At the B3LYP level, C15 CaAl2 shows a lattice constant a of 8.065 Å. Measurements on it find a = 8.06 Å (cF24).
At the revPBE level, AuTeI (space group P21/c) (remark: it relaxed far from the starting structure) shows a calculated band-gap energy of 1.18 eV. In experiments on it, the optical gap is 0.9 eV (approximate value, spectral reflectance).
According to r2SCAN+D3, hcp Gd (space group P63/mmc) has an incompressibility of 39 GPa. Experiment gives Gd (P63/mmc) a bulk modulus of 38.1 GPa (polycrystal, 300 K, ultrasonic pulse).
At the DFT-PBEsol level, cyanospinel K2Cd(CN)4 shows a volume per atom of 23.9 A^3/atom. Experiment gives K2Cd(CN)4 (Fd-3m) a volume of 24.06 Å³/atom (diffraction).
At the vdW-DF2 level, WCl4 (space group C2/m, #12) shows a lattice constant a of 12.131 Å, a unit-cell parameter b of 6.656 Å, a c of 8.279 Å and a β of 131.04 degrees. Experimentally, it has a = 11.782, b = 6.475, c = 8.062 Å (single crystal, single-crystal X-ray diffraction, on the paper's own axes).
According to CAM-B3LYP, Tl2SnS3 (space group C2/m) (on the r2SCAN+rVV10 structure) has a calculated band-gap energy of 3.87 eV. As measured, it has a band gap of 1.44 eV (indirect).
At the rev-vdW-DF2 level, full-Heusler Ni2HfSn (space group Fm-3m) shows an E_f of -0.51 eV per atom.
At the HSEsol level, PtSe2 (space group P-3m1, #164) (remark: the highest of several in any direction) shows a longitudinal optical phonon frequency at the Γ point of 245 cm⁻¹.